Simulation summary

* BiRuV2O6 (R3): PET-OMat-S (machine-learned potential) (remark: not the ground state) atomic volume 12 Å³/atom
* Al₂In₂BN₅ (R3m): PBE atomic volume 12 Å³/atom
* VTaTiSi₆ (P2), (001) in-plane biaxial strain of -2%: PBE atomic volume 14 Å³/atom
* InSc₄YN₆ (Cm), (100) in-plane biaxial strain of -1%: PET-OMAD-S (machine-learned potential) atomic volume 12 Å³/atom
* InCu₃NiCo₃ (P-6m2): PBEsol atomic volume 12 Å³/atom
* WC-type NbN (P-6m2): PBE atomic volume 11 Å³/atom [experiment: volume = 10.44 Å³/atom (diffraction)]
* SnGeO₂ (Cmc2₁): optB88-vdW atomic volume 17 Å³/atom
* GeSiO4 (C2), at 12 GPa: PBE atomic volume 12 Å³/atom
* NiIrSi₂ (Pmn2₁), (001) in-plane biaxial strain of -3%: PBE atomic volume 13 Å³/atom
* AuHfTeSe (R3m), at 8 gigapascals: MACE-MPA-0 (machine-learned potential) atomic volume 21 Å³/atom
* Sn₂Si₃Ge₅ (Imm2), -1.5% [010] uniaxial strain: LDA atomic volume 23 Å³/atom
* CdAlGaS4 (I-4), -2% biaxial strain in the (110) plane: rev-vdW-DF2 atomic volume 22 Å³/atom
* chalcopyrite InCuSe₂: SevenNet-l3i5+D3(BJ) (machine-learned potential) atomic volume 24 Å³/atom [experiment: volume = 24.30 Å³/atom (293 K, diffraction)]
* L10 PtFe (P4/mmm): EAM (force field) atomic volume 13 Å³/atom [experiment: volume = 13.80 Å³/atom (diffraction)]
* AlB2-type LuB₂, (0001) in-plane biaxial strain of -0.5%: r2SCAN atomic volume 11 Å³/atom [experiment: unstrained LuB2 (P6/mmm): volume = 11.26 Å³/atom (diffraction)]
* Sn₂PbZnO₆ (Cm): PBE atomic volume 17 Å³/atom